Computed values

Formula, Space group, Functional, Formation energy [eV per atom], expt.
orthorhombic LaGaO3, Pnma, HSE06, -2.80, -
α-Cd3P2, P42/nmc, PBE0, -0.14, "formation enthalpy -100.9 kJ/mol, or -0.20909 eV/atom (298 K)"
weissbergite (TlSbS2), -, r2SCAN, -0.42, -
orthorhombic Rh2Si, Pnma, LAK, -0.72, -
LuCoC2, Amm2, PBEsol, -0.40, -
C14 Os2La, -, r2SCAN+D3, -0.06, -
monoclinic Li6Rb5B11O22, C2, r2SCAN+rVV10, -2.53, -
Heusler Co2MnSi, Fm-3m, PBEsol, -0.45, "formation enthalpy -169.6 kJ/mol (powder, 298 K, high-temperature direct synthesis calorimetry)"
Ni2P, P-62m, HSEsol, -0.62, "formation enthalpy -44 kcal/mol, or -0.636 eV/atom (298 K)"
Mo3Sb7, Im-3m, "r2SCAN, corrected for spin-orbit coupling", 0.00, -
orthorhombic CdDyCsSe3, Cmcm, r2SCAN+D4, -1.60, -
Ga4SnS7, Pc, vdW-DF-cx, -0.68, -
eitelite Na2MgC2O6, -, HSE06+D3, -2.01, -
C15 Fe2Zr, -, rVV10, -0.29, formation enthalpy -75 kJ/mol
cubic TaTl3S4, I-43m, r2SCAN, -0.82, -
Rh2FeSn, I4/mmm, AM05, -0.28, -